Computed values

| compound | symmetry | system | functional | ΔH<sub>f</sub> [eV atom⁻¹] | observed |
|---|---|---|---|---|---|
| tetragonal NaCuO | I4/mmm | - | r2SCAN meta-GGA | -1.10 | - |
| tetragonal thallium orthosilicate (Tl<sub>4</sub>SiO<sub>4</sub>) | I4<sub>1</sub>/a | - | r2SCAN meta-GGA | -1.52 | - |
| monoclinic Ca<sub>3</sub>Ag<sub>7</sub>Ga<sub>2</sub> | C2/m | nonmagnetic calculation | r2SCAN meta-GGA | -0.28 | - |
| NaZnP | P63/mmc | - | rev-vdW-DF2 | -0.44 | - |
| ThOs | Pm-3m | - | r2SCAN meta-GGA | -0.11 | - |
| trigonal Sr<sub>7</sub>Ge<sub>2</sub>Te<sub>2</sub>S<sub>7</sub> | P3m1 | - | r2SCAN meta-GGA | -1.89 | - |
| hexagonal vanadium monosulfide (VS) | P6<sub>3</sub>/mmc | - | r2SCAN meta-GGA | -1.32 | formation enthalpy -188 kJ/mol, or -0.974 eV/atom (B8, 298 K) |
| cubic NiTi<sub>2</sub>S<sub>4</sub> | Fd-3m | - | r2SCAN meta-GGA | -1.34 | - |
| tetragonal Zr<sub>2</sub>OsPtSb<sub>2</sub> | P-4m2 | - | r2SCAN+rVV10 | -0.92 | - |
| orthorhombic LiCdP | Pnma | - | HSE06 hybrid DFT | -0.44 | - |
| tetragonal Ca<sub>2</sub>Ge<sub>2</sub>Bi | P4/mbm | - | r2SCAN meta-GGA | -0.65 | - |
| SrHg | Pm-3m | - | r2SCAN meta-GGA | -0.58 | - |
| trigonal Pt<sub>2</sub>In<sub>3</sub> | P-3m1 | - | r2SCAN meta-GGA | -0.60 | - |
| KAsF6 | R-3 | - | r2SCAN+rVV10 | -2.65 | - |
| CrB-type manganese monoboride | - | - | r2SCAN meta-GGA | -0.46 | MnB (orthorhombic, Pnma): formation enthalpy -75.3 kJ/mol, or -0.39 eV/atom (298.15 K) |
| rhombohedral KInBr<sub>3</sub> | R-3 | - | optB86b-vdW | -1.14 | - |
| Zn3Te2I2 | Pmn21 | - | r2SCAN+D4 | -0.55 | - |
| LiNi3O4 | C2/m | - | r2SCAN+U | -1.37 | - |
| orthorhombic silver sulphide (Ag<sub>2</sub>S) | Pca2<sub>1</sub> | - | r2SCAN meta-GGA | -0.13 | Ag2S (P21/c): formation enthalpy -32 kJ/mol (298 K, thermochemical tables) |
| Hg3SO4 | Cm | - | r2SCAN+rVV10 | -0.93 | - |
| hexagonal Sc<sub>2</sub>O<sub>2</sub>Se | P6<sub>3</sub>/mmc | - | r2SCAN meta-GGA | -3.23 | - |
| tetragonal LiCa<sub>3</sub>NbN<sub>4</sub> | I4<sub>1</sub>/a | - | r2SCAN meta-GGA | -1.18 | - |
| rhombohedral ordered K<sub>0.5</sub>Na<sub>0.5</sub>ScO<sub>2</sub> | R-3m | - | DFT (PBEsol) | -2.88 | - |
| tetragonal ThRu<sub>2</sub>Si<sub>2</sub> | I4/mmm | - | DFT (PBEsol) | -0.96 | - |